As measured, Si3N4 (P63/m) at ambient pressure has a volume of 10.39 Å³/atom (150 K, diffraction). We ran RPBE on spinel Si3N4 (under 1.5 GPa pressure) and found that its volume is 8.5 Å³/atom.

We ran vdW-DF2 on PbZn4Se5 (space group I4/mmm) and found that its volume is 24.4 Å³/atom.

When NaLiTa2O6 (space group R32, No. 155) (uniaxial [1-100] strain of +3%) is calculated with PET-OMat-S (machine-learned potential), the volume is 11.8 Å³/atom.

Measurements on BaHCl (P4/nmm) find a volume of 23.32 Å³/atom (diffraction). When BaHCl (space group P4/nmm, No. 129) is calculated with r2SCAN+rVV10, the volume is 22.8 Å³/atom.

When NbTaC (space group R3m, No. 160) is calculated with DFT-PBEsol, the volume is 13.8 Å³/atom.

We ran DFT (LDA) on MgBi (space group P-6m2) (+1% biaxial strain in the (0001) plane) and found that its volume is 26.7 Å³/atom.

In the lab, unstrained NaBr (Fm-3m) shows a volume of 26.64 Å³/atom (diffraction). We ran DFT-PBE on NaCl-type NaBr (biaxially strained by +1.5% in the (111) plane) and found that its volume is 27.8 Å³/atom.

In the lab, unstrained SiC (6-layer polytype, P63mc) shows a volume of 10.36 Å³/atom (diffraction). We ran GFN1-xTB (tight binding) on 6H-SiC (space group P6_3mc, No. 186) (uniaxial [11-20] strain of +1%) and found that its volume is 11.4 Å³/atom.